First-principles data

Compound & Symmetry & System & expt. & Method & Remark & Result \\
\hline
Cu2Ge & P-62m & - & - & WC & - & computed energy band gap 0.00 eV \\
ordered Sn0.5Ge0.5 & Imm2, No. 44 & shear strain of +1.12% between the [010] and [100] directions & - & DFT-PBEsol & without LO-TO splitting & highest-frequency Γ mode without LO–TO splitting 246 cm⁻¹ \\
PoTeSe4 & P2/m, No. 10 & shear strain of +1.8% between the [100] and [010] directions & - & rVV10 & - & frequency of the lowest Γ-point optical mode (negative values denote imaginary frequencies) 16.59 cm⁻¹ \\
Pt9Al2Ga & P-3m1, No. 164 & - & - & mBEEF & - & average volume per atom 14.2 Å³/atom \\
Ba2ZrTiO6 & Fm-3m, No. 225 & - & - & RPA@r²SCAN & doubtful: the cell and its end members may not have kept one structure & BaTiO3–BaZrO3 mixing energy (R3m endmembers as reference) 3.646 meV atom⁻¹ \\
MnGaSi & I4/mmm, No. 139 & -2% equibiaxial strain in (001) & - & SevenNet-0 (machine-learned potential) & doubtful: it relaxed to a cell whose proportions differ from the given one's by over 8% & average volume per atom 13.4 Å³/atom \\
In3P2 & P-3m1 & - & - & DFT-r2SCAN & - & average volume per atom 24.7 Å³/atom \\
InAlSe3 & R32 & - & - & DFT (LDA) & - & density of states within about 0.2 eV of the Fermi energy 0.077 states/eV per atom \\
TaNb2S6 & Cm, No. 8 & - & - & r²SCAN+D3(BJ) & - & average volume per atom 19.4 Å³/atom \\
beta-Y2Si2O7 & - & +1% equibiaxial strain in (001) & - & HISS & - & computed direct band gap 7.376 eV \\
TlSbF6 & R-3, No. 148 & - & - & DFT-PBEsol & without LO-TO splitting & highest-frequency Γ mode without LO–TO splitting 604 cm⁻¹ \\
VMoNi10 & P-1 & - & - & DFT-r2SCAN & - & average volume per atom 10.9 Å³/atom \\
Cd2HgZnTe4 & Pm, No. 6 & - & - & BEEF-vdW & - & average volume per atom 35.7 Å³/atom \\
FePt2 & Immm, No. 71 & - & - & DFT-HSE06 & doubtful: it relaxed to a cell whose proportions differ from the given one's by over 8% & frequency of the lowest Γ-point optical mode (negative values denote imaginary frequencies) 92.00 cm⁻¹ \\
bcc SF6 & Im-3m, No. 229 & under 4 GPa pressure & - & r²SCAN+D3(BJ) & - & frequency of the lowest Γ-point optical mode (negative values denote imaginary frequencies) -76.04 cm⁻¹ \\
A15 Fe & Pm-3n & - & Fe (γ, Fm-3m): ordered moment = 0.7 μB (for Fe, neutron diffraction) & PBEsol+SOC & doubtful: the result may owe much to the strain of another method's geometry & maximum local spin moment 2.324 μ_B \\
Hf5InPt4 & C2/m, No. 12 & - & - & DFT-PBEsol & - & average distance from Hf to its 4 nearest neighbors 2.717 Å; average distance from In to its 4 nearest neighbors 2.898 Å \\
ScAlRu2 & Fm-3m, No. 225 & - & - & DFT-r2SCAN & - & incompressibility 181 GPa \\
CsRbNaAlH6 & F-43m, No. 216 & -1% equibiaxial strain in (001) & - & HLE16 & - & ⟨ε∞⟩ 2.913; static refractive index n(0) averaged over directions 1.707; birefringence (ne − no) 0.004 \\
MoS2 & R-3m, No. 166 & using the HfS2 cell parameters & unstrained MoS2 (P63/mmc): highest zone-centre phonon = 470 cm⁻¹ (300 K, infrared reflectivity) & r²SCAN+rVV10 & without LO-TO splitting & highest-frequency Γ mode without LO–TO splitting 301 cm⁻¹ \\
YIr & P63/mmc, No. 194 & - & - & DFT-HSE06 & doubtful: it relaxed to a cell whose proportions differ from the given one's by over 8% & density of states within about 0.2 eV of the Fermi energy 0.459 states/eV per atom; Fermi-surface average of vF 3.578 10⁵ m/s \\
Bi2Sb2S2TeSe3 & Cm & - & - & DFT (LDA) & - & electron effective mass m* 0.55 m0 \\
RuPtCuAl3 & Amm2, No. 38 & - & - & DFT-PBEsol & - & incompressibility 165 GPa \\
YCd2SbO6 & R3 & - & - & AM05 & - & computed energy band gap 1.87 eV \\